PBE+D3(BJ) gives Ga2SbAs [Pmm2, #25] (+2% isotropic strain within the (001) plane) a computed band gap of 0.00 eV. As measured, unstrained GaAs0.5Sb0.5 (alloy, F-43m) has a band gap of 0.81 eV.
PBE+D3 gives LuInO3 [C2/m, #12] a computed band gap of 2.24 eV.
HSE06@PBE predicts that α-gallium phosphate (under uniaxial strain of -1.5% in the [11-20] direction) has a computed band gap of 6.33 eV. In experiments on unstrained GaPO4 (P3121), the band gap is 7.1 eV.
LDA (VWN) gives CoNi4Pd5 [P-6m2, #187] a computed band gap of 0.00 eV.
PBE gives V4P2O [P-6m2] (at 10 GPa) a computed band gap of 0.00 eV.
PBE predicts that PdAu2In3 [R3m] (at 2 GPa) has a computed band gap of 0.00 eV.
WC predicts that Li4PbSe2I2 [P4/mmm, #123] (under uniaxial strain of +3.6% in the [100] direction) has a computed band gap of 0.59 eV.
HSE06@PBE gives Mo2S2SeTe [P3m1] (-3% biaxial strain in the (0001) plane) a computed band gap of 0.98 eV.
LDA predicts that CoNiSi2 [Pmn21, #31] (constrained to the PtNiSi2 lattice) has a computed band gap of 0.00 eV.
HSE06 gives Pb2ZrHfO6 [P4mm] (on the lattice of Pb2ZrTiO6) a computed band gap of 3.22 eV.
HSE06@PBE gives wurtzite aluminum nitride (under uniaxial strain of +1% in the [0001] direction) a computed band gap of 5.54 eV. When unstrained AlN (adamantine, P63mc) is measured, the band gap is 6.2 eV (300 K).
PBE predicts that Re2Al [I4/mmm, #139] has a computed band gap of 0.00 eV.
SCAN predicts that Ga3AlO6 [R3] (+2% biaxial strain in the (0001) plane, other dimensions held) has a computed band gap of 3.16 eV. Experiment gives Al0.5Ga1.5O3 (alloy, monoclinic beta, C2/m) a band gap of 5.15 eV (film, XPS energy loss onset).
r²SCAN predicts that Y2CuGa8 [P4/mmm, #123] has a computed band gap of 0.00 eV.
r²SCAN predicts that CaIrO3-type gallium oxide has a computed band gap of 2.21 eV. Experiment gives Ga2O3 (C2/m) a band gap of 4.8 eV.
HSE03 predicts that titanium orthosilicate [Cmmm, #65] has a computed band gap of 2.31 eV.
GW (G0W0 from PBE) predicts that InSbSe2Te [R3m] (-2% biaxial strain in the (0001) plane) (remark: doubtful: the step to a band edge, which was taken from another method's bands, may not hold here) has a computed band gap of 0.30 eV.
PBE gives BaLaAl8 [Cmmm, #65] a computed band gap of 0.00 eV.
HSE06 gives orthorhombic SiS2 [Ibam] a computed band gap of 3.76 eV.
HSE06 predicts that PbSn4Se5 [I4/mmm, #139] has a computed band gap of 0.17 eV.
PBEsol predicts that potassium sulfide [Pnma, #62] (constrained to the Rb2S lattice) has a computed band gap of 1.99 eV.
r²SCAN predicts that Si3GeTa2 [F222, #22] has a computed band gap of 0.00 eV. Experiment gives TaGe0.5Si1.5 (alloy) a band gap of 0 eV (metallic, no gap).
HSE06@PBE predicts that Ga3Al3As5Sb [Cm, #8] (+1% isotropic strain within the (001) plane) has a computed band gap of 1.20 eV.
GW (G0W0 from PBE) predicts that Mg3ZnO4 [Pm-3m, #221] (pressure: 20 GPa) has a computed band gap of 5.25 eV.